Simulation summary

Compound & Symmetry & System & Theory & Remark & Result & measured \\
\hline
fcc strontium & - & treated as non-magnetic & r2SCAN+D3 & - & calculated energy gap 0.00 eV & Sr (fcc, Fm-3m): band gap = 0 eV (a metal, no gap) \\
Ac$_2$NiTiO$_6$ & #148 & - & r2SCAN & - & enthalpy of formation -3.21 eV per atom & - \\
CaAl$_2$P$_2$ & #194 & - & HSE06 & - & calculated energy gap 0.88 eV & - \\
ZnCl2 & Fd-3m & - & r2SCAN & - & net magnetic moment μ 0.00 μB per atom & - \\
Zn$_2$SnS$_4$ & #121 & - & HSE06 & - & calculated energy gap 2.80 eV & - \\
Li2VO3 & C2/m & - & r2SCAN+U & - & highest magnetic moment on any atom 0.78 μB; net magnetization 0.00 T; lowest energy among non-FM spin configurations, referenced to FM -9.1 meV per magnetic atom & - \\
DyRh2Si & Cmcm & - & PBE & 4f moments left out & net magnetic moment μ 0.00 μB per atom & - \\
barium gallate & #46 & - & r2SCAN+U & - & net magnetic moment μ 0.00 μB per atom & - \\
LaZnSn & P63/mmc & - & r2SCAN & - & net magnetic moment μ 0.00 μB per atom & - \\
Zr2O3Se & P21/m & - & r2SCAN & - & ρ 5.76 g/cm3; energy above the convex hull of competing phases 56 meV/atom; E$_{coh}$ per atom 6.88 eV per atom & - \\
lithium aluminum disulfide & #26 & - & r2SCAN & - & cell volume per atom 19.7 Å3/atom & - \\
nickel(II) chromite & #109 & - & r2SCAN & - & cell volume per atom 10.2 Å3/atom & NiCr2O4 (I41/amd): volume = 10.22 Å³/atom (200 K, diffraction) \\
Y$_3$Mn$_3$Te$_8$ & #166 & - & PBE & - & cell volume per atom 32.7 Å3/atom & - \\
Zr$_2$Re$_3$Ru & #194 & - & PBE & - & enthalpy of formation -0.38 eV per atom & - \\
Lu$_4$O$_4$SeS & #10 & - & PBE & - & cell volume per atom 16.1 Å3/atom & - \\
As$_2$SeS$_2$ & #8 & - & r2SCAN+rVV10 & - & enthalpy of formation -0.12 eV per atom & - \\
Na$_2$Ni$_2$O$_4$I & #12 & - & r2SCAN & the magnetic order is undecided & highest magnetic moment on any atom 0.82 μB; net magnetization 0.09 T; lowest energy among non-FM spin configurations, referenced to FM 0.0 meV per magnetic atom & - \\
CsCuNpS$_3$ & #63 & - & r2SCAN & - & cell volume per atom 26.6 Å3/atom & volume = 25.55 Å³/atom (100 K, diffraction) \\
OsAsTe & P21/c & - & HSE06 & - & calculated energy gap 1.71 eV & - \\
Pd$_2$Au$_2$Sn$_5$Bi$_3$ & #1 & treated as non-magnetic & r2SCAN & - & calculated energy gap 0.00 eV & - \\
BaSrSn & Pnma & - & HSE06 & - & calculated energy gap 0.46 eV & - \\
LiMgMn$_2$S$_4$ & #31 & - & r2SCAN & - & enthalpy of formation -1.19 eV per atom & - \\
Hf$_2$Au$_2$Sn & #136 & - & r2SCAN & - & net magnetic moment μ 0.10 μB per atom & - \\
matteuccite (NaHSO$_4$·H$_2$O) & - & - & r2SCAN+rVV10 & - & cell volume per atom 10.3 Å3/atom & volume = 10.83 Å³/atom (diffraction) \\
AgF$_6$GaTl$_2$ & I4/m & - & r2SCAN & - & enthalpy of formation -2.23 eV per atom & - \\
neodymium hexaboride & #221 & - & PBE & - & cell volume per atom 10.1 Å3/atom & volume = 10.05 Å³/atom (diffraction) \\
La$_2$SeI$_4$ & #12 & - & r2SCAN+rVV10 & - & ρ 5.85 g/cm3; energy above the convex hull of competing phases 28 meV/atom; E$_{coh}$ per atom 4.31 eV per atom & - \\
PmCuGe & #187 & - & r2SCAN & 4f levels left out & calculated energy gap 0.00 eV & - \\
NiC$_6$I$_2$ & #166 & - & r2SCAN+rVV10 & - & enthalpy of formation -0.07 eV per atom & - \\
strontium iodate & #148 & - & HSE06+D3 & - & enthalpy of formation -0.98 eV per atom & Sr(IO3)2 (P-1): formation enthalpy = -1019.2 kJ/mol (298 K) \\
Mn2F5 & Cmmm & - & r2SCAN+U & - & enthalpy of formation -2.84 eV per atom & - \\
LiPdTe & #129 & - & r2SCAN+rVV10 & - & cell volume per atom 19.1 Å3/atom & - \\